Simulation summary

Calculations on Al2BN3 (space group P3m1) with GGA-PBE yield a cell volume per atom of 9 Å^3/atom. With GGA-PBE, we obtain for MgZn5O6 (magnesium zinc oxide) (space group P31m) (+1% biaxial strain in the (10-10) plane) a cell volume per atom of 12 Å^3/atom. As measured, Pt (Fm-3m) has a volume of 15.09 Å³/atom (diffraction). Calculations on Pt (space group Fm-3m) with GGA-PBE yield a cell volume per atom of 16 Å^3/atom. Calculations on CoPd3Si4 (cobalt palladium silicide) (space group Pm) (at 8 GPa) with GGA-PBE yield a cell volume per atom of 14 Å^3/atom. With GGA-PBE, we obtain for C15b Ni5Zr (+1.2% biaxial strain in the (111) plane) a cell volume per atom of 13 Å^3/atom. With PET-MAD-S 1.6 (machine-learned potential), we obtain for Hf3ZrO8 (space group Pmm2) (-0.8% biaxial strain in the (100) plane) a cell volume per atom of 11 Å^3/atom. In experiments on Eu2PdSi3 (P6/mmm), the volume is 21.77 Å³/atom (diffraction). With PBE+U, we obtain for Eu2PdSi3 (europium palladium silicide) (space group P6/mmm) a cell volume per atom of 22 Å^3/atom. With GGA-PBEsol, we obtain for Ti2N2O (space group Cmc21) a cell volume per atom of 16 Å^3/atom. Calculations on PtS2Se2Sn (space group P3m1) with DFT-LDA yield a cell volume per atom of 20 Å^3/atom. With rigid-ion Morse (force field), we obtain for ordered ZnSn0.5Ge0.5O3 (space group R3) (+0.75% biaxial strain in the (0001) plane) a cell volume per atom of 10 Å^3/atom. With GFN1-xTB (tight binding), we obtain for GeN8Si4Zr (space group Pm) a cell volume per atom of 12 Å^3/atom. Calculations on MgCd2Se3 (space group P63mc) with PET-OMAD-S+D3(BJ) (machine-learned potential) yield a cell volume per atom of 27 Å^3/atom. Calculations on the W-Pt-Al compound W3Pt2Al4 (space group C222) with GGA-PBEsol yield a cell volume per atom of 15 Å^3/atom. With MACE-MPA-0 (machine-learned potential), we obtain for ordered Mg0.5Zn0.5O (space group Ima2) (+1.5% uniaxial strain along [010]) a cell volume per atom of 12 Å^3/atom. With MACE-MPA-0 (machine-learned potential), we obtain for Sn2CGe (space group P63mc) (+2% biaxial strain in the (0001) plane) a cell volume per atom of 23 Å^3/atom. Experiment gives BiSe (Fm-3m) at ambient pressure a volume of 26.87 Å³/atom (diffraction). Calculations on BiSe (space group Fm-3m) (at 3 GPa) with PBE+D4 yield a cell volume per atom of 27 Å^3/atom. With GGA-PBE, we obtain for SnSi5 (tin silicide) (space group P3m1) (-1% biaxial strain in the (0001) plane) a cell volume per atom of 22 Å^3/atom. With GGA-PBE, we obtain for Ti6GaSb (titanium gallium antimonide) (space group P-6m2) a cell volume per atom of 17 Å^3/atom. Calculations on ordered Cd0.2Hg0.8Te (space group I-4m2) (+1.5% biaxial strain in the (100) plane) with Stillinger-Weber (force field) yield a cell volume per atom of 34 Å^3/atom. With GGA-PBE, we obtain for ordered CdSe0.5Te0.5 (space group R3m) a cell volume per atom of 33 Å^3/atom. With MACE-MPA-0 (machine-learned potential), we obtain for SrSc2TiO6 (strontium scandium titanium oxide) (space group P4/mmm) a cell volume per atom of 13 Å^3/atom. In experiments on unstrained PbZrO3 (Amm2), the volume is 14.36 Å³/atom (diffraction). With r2SCAN meta-GGA, we obtain for PbZrO3 (space group Amm2) (+1% uniaxial strain along [010]) a cell volume per atom of 15 Å^3/atom. With GGA-PBEsol, we obtain for ordered Cd0.5Zn0.5O (space group P-4m2) a cell volume per atom of 14 Å^3/atom. Calculations on Na2PdC2 (space group P-3m1) (+1% biaxial strain in the (0001) plane) with PET-OMat-S (machine-learned potential) yield a cell volume per atom of 19 Å^3/atom. Measurements on Se2W (P63/mmc) at ambient pressure find a volume of 20.15 Å³/atom (diffraction). With GFN1-xTB (tight binding), we obtain for 2H-Se2W (at 1.5 GPa) a cell volume per atom of 18 Å^3/atom. With PBE+D3, we obtain for the Tl-Bi compound TlBi (space group P4/mmm) a cell volume per atom of 31 Å^3/atom. When unstrained CdS (P63mc) is measured, the volume is 25.12 Å³/atom (diffraction). With WC, we obtain for wurtzite CdS (space group P63mc) (-1.6% uniaxial strain along [11-20]) a cell volume per atom of 24 Å^3/atom. Calculations on Au4Br2ClN3 (space group C2) with GGA-PBE yield a cell volume per atom of 21 Å^3/atom. When ZrV2 (Fd-3m) is measured, the volume is 17.09 Å³/atom (diffraction). Calculations on C15 ZrV2 (space group Fd-3m) with SCAN yield a cell volume per atom of 16 Å^3/atom. With Stillinger-Weber (force field), we obtain for Cd3SeTe2 (space group P3m1) a cell volume per atom of 32 Å^3/atom. With GGA-PBEsol, we obtain for defect chalcopyrite ZnGa2Se4 (space group I-4) (-1% biaxial strain in the (001) plane) a cell volume per atom of 23 Å^3/atom. When unstrained O2Ti (P42/mnm) is measured, the volume is 10.41 Å³/atom (diffraction). Calculations on rutile (O2Ti) (-1.5% biaxial strain in the (001) plane) with GFN1-xTB (tight binding) yield a cell volume per atom of 9 Å^3/atom.